First-principles data

Formula; Symmetry; System; Theory; Remark; Result; measured
Zr2RuVN4; P3m1; on the lattice of Zr2NbVN4; HSE; -; calculated band gap 0.00 eV; -
AlAs; -; +1.5% shear strain between [001] and [110]; RS-DDH; -; calculated lowest direct bandgap 2.730 eV; unstrained AlAs (zincblende, F-43m): smallest direct gap 3.03 eV (300 K, excitonic gap, photoluminescence)
Hf2TiCN; R3m; -; r²SCAN; -; bulk resistivity × MFP, c direction 16.32 10⁻¹⁶ Ω m²; -
Sr2ZrTiO6; C2/m; +1.6% biaxial strain in the (001) plane, other dimensions held; rigid-ion Morse (force field); -; "energy difference ΔE with respect to the unstrained lattice 7.617 meV atom⁻¹; half-trace of the in-plane stress tensor (compression negative) 5.648 GPa"; -
Ga5NAs4; I-4; -; r²SCAN; -; calculated band gap 0.79 eV; -
BePbSb2; I-42d; -1% biaxial strain in the (100) plane; PET-OMAD-S (machine-learned potential); -; wavenumber of the lowest-lying optical phonon at the Brillouin zone centre (negative if imaginary) 44.86 cm-1; -
RbCd3ZnPAs2; Pmm2; -; GGA-PBEsol; -; cell volume per atom 24.4 Å^3/atom; -
Mg4Pt3AuGa2; C2; -; PET-OMat-S (machine-learned potential); -; "Hill shear modulus 31.91 GPa; E_Hill 85.68 GPa; highest Γ-point phonon frequency of the simulation cell 279.6 cm-1; ΔH_mix relative to Mg2Pt2Ga (Immm) and Mg2Au2Ga (Immm) 1.642 meV atom⁻¹; VRH Poisson's ratio 0.343; longitudinal wave velocity of the polycrystalline aggregate 3.785 km s⁻¹"; -
Ca2BN2H; R-3m; -; HSE; -; calculated lowest direct bandgap 4.230 eV; -
HfPt2Ga; P63/mmc; on the lattice of TiPt2Ga; GGA-PBEsol; without LO-TO splitting; highest Γ-point phonon frequency 254 cm-1; -
LiInO2; I-42d; -; GGA-PBEsol; -; calculated lowest direct bandgap 1.598 eV; -
InTiGa2; P4/mmm; -; PET-MAD-S 1.6 (machine-learned potential); -; bulk modulus B0 84 GPa; -
In4Ga2P5As; P3m1; -; v2-sregTM; -; hole conductivity effective mass (directional harmonic mean) 0.186 mₑ; -
Ag3AsS2Te2; C2; -; MACE-MPA-0 (machine-learned potential); -; bulk modulus B0 33 GPa; -
CaNiGeSi2; I4mm; -; HSE; -; calculated band gap 0.00 eV; -
Hf2VRu; P4/mmm; -; HISS; not the ground state; net magnetization 0.75 μB per atom; -
MgTiRhTl; F-43m; -; r²SCAN; -; calculated lowest direct bandgap 1.168 eV; -
Fe2Ni3Cu; P4/mmm; -; GGA-PBEsol; -; calculated band gap 0.00 eV; -
Cu2ZnGeSe2S2; C2; -; HSE; -; ΔH_mix relative to Cu2ZnGeSe4 (I-42m) and Cu2ZnGeS4 (I-42m) 4.428 meV atom⁻¹; -
MgSb2O6; C2/m; -; optB88-vdW; -; ΔHf -1.81 eV atom⁻¹; MgSb2O6 (P42/mnm): formation enthalpy -1733 kJ/mol (at 298 K, from the Gibbs energy and entropy)
Nb7Cu; P4/mmm; on the lattice of Nb7Au; GGA-PBEsol; without LO-TO splitting; highest Γ-point phonon frequency 236 cm-1; -
VRuIr2O8; Immm; -; r²SCAN; without LO-TO splitting; highest Γ-point phonon frequency 722 cm-1; -
CdAs2; I4_122; -2% biaxial strain in the (001) plane; GGA-PBEsol; -; "energy difference ΔE with respect to the unstrained lattice 4.070 meV atom⁻¹; half-trace of the in-plane stress tensor (compression negative) -1.220 GPa"; -
BaCdAu2Zn; F222; -; GGA-PBEsol; doubtful: it relaxed to a cell whose proportions differ from the given one's by over 8%; cell volume per atom 23.6 Å^3/atom; -
YLuCu2Te4; P2/m; -; PET-OMat-S (machine-learned potential); -; wavenumber of the lowest-lying optical phonon at the Brillouin zone centre (negative if imaginary) 39.59 cm-1; -
Mg2Sc2MoWO8; C2/m; -1.5% uniaxial strain along [010]; r²SCAN; not the ground state; net magnetization 0.00 μB per atom; -
ZrNbAlC; P-3m1; -; BEEF-vdW; -; calculated band gap 0.00 eV; -
TiNbCo2NiAl; C2/m; -; r²SCAN; -; calculated band gap 0.00 eV; -
TaPt; Cmcm; -1.5% biaxial strain in the (010) plane; PET-OMAD-S (machine-learned potential); without LO-TO splitting; highest Γ-point phonon frequency 205 cm-1; -
TlGaPBi; Cc; -; MACE-MPA-0 (machine-learned potential); -; "Hill shear modulus 14.40 GPa; E_Hill 38.86 GPa; VRH Poisson's ratio 0.349; longitudinal wave velocity of the polycrystalline aggregate 2.951 km s⁻¹; transverse sound velocity vt of the polycrystalline aggregate 1.420 km s⁻¹; Debye temperature from elastic wave velocities 153.2 K"; -
Be2Cd3STe4; Imm2; at 2 GPa; WC; -; calculated band gap 0.92 eV; -
1T-HfS2; -; -; rev-vdW-DF2; -; "isotropic average of the lattice thermal conductivity tensor at room temperature 12.42 W/m·K; κL perpendicular to c at room temperature 17.01 W/m·K; average κL at room temperature (isotopically pure) 12.51 W/m·K"; -